{"compound": "Pb3ZrTi2O9", "space_group": "Pm", "method": "revPBE", "computed E_gap [eV]": 2.02}
{"compound": "SnSeS", "system": "isolated sheet, +1.5% biaxial strain in its plane", "method": "HSE06@PBE", "computed E_gap [eV]": 1.67}
{"compound": "hexagonal tungsten trioxide", "space_group": "P6/mmm", "system": "at 10 GPa", "method": "PBE0@PBE", "computed E_gap [eV]": 2.90, "expt.": "WO3 (P6/mmm): band gap = 2.81 eV (nanostructure, UV-vis diffuse reflectance)"}
{"compound": "Sc3InN4", "space_group": "R-3m", "system": "-0.75% uniaxial strain along [1-100]", "method": "PW91", "computed E_gap [eV]": 0.65}